Simulation summary

Zn3Bi (P-3)
functional: r2SCAN+rVV10
ρ: 8.55 g/cm3
energy above the lowest-energy combination of other phases: 8 meV per atom
atomisation energy per atom: 1.89 eV/atom
density of states at the Fermi energy: 0.18 per eV per atom

Be2TiO4 (C2/c)
functional: r2SCAN
bulk modulus K: 211 GPa

La3Mn2N6 (I4/mmm), (112) surface
functional: r2SCAN
surface energy: 1.1 J m-2

Nb4Fe4BeAl15 (P-4m2)
functional: r2SCAN
volume: 15 Å^3/atom

Ir2FeB (#187)
functional: r2SCAN
shear modulus: 134 GPa
modulus of elasticity: 345 GPa

YFe2Ge2 (I4/mmm), (105) surface
functional: PBEsol
surface energy: 1.6 J m-2

CrNbRuSe6 (P-1)
functional: r2SCAN+rVV10
volume: 21 Å^3/atom

SnZrHfO5 (#14)
functional: r2SCAN+rVV10
formation energy from the elements: -3.2 eV/atom

Pd2CoSc (#123)
functional: PBEsol
shear modulus: 71 GPa
modulus of elasticity: 187 GPa

post-aragonite calcium carbonate (#59), (1 0 2) face
functional: r2SCAN
remark: perhaps lowered by a distortion
surface energy: 0.3 J m-2
experiment: CaCO3 (R-3c): surface energy = 0.23 J/m² (experimental)

NaBaGeTaO6 (#216), (2 1 0) face
functional: r2SCAN
surface energy: 1.2 J m-2

RuHfZnO6 (#113)
functional: r2SCAN+rVV10
formation energy from the elements: -2.0 eV/atom

In2NiGeO6 (#165)
functional: r2SCAN+U
maximum on-site magnetic moment: 1.75 μ_B
saturation magnetic polarisation J_s: 0.00 T
energy gain of the FM state over the most stable alternative spin configuration: -1 meV per magnetic atom

Fe4GeO8 (R3m)
functional: r2SCAN
volume: 11 Å^3/atom

Ga2Y (#191)
functional: r2SCAN
volume: 21 Å^3/atom
experiment: volume = 21.05 Å³/atom (diffraction)

iron(III) fluoride (#176)
functional: r2SCAN+U
volume: 13 Å^3/atom
experiment: FeF3 (R-3c): volume = 12.98 Å³/atom (diffraction)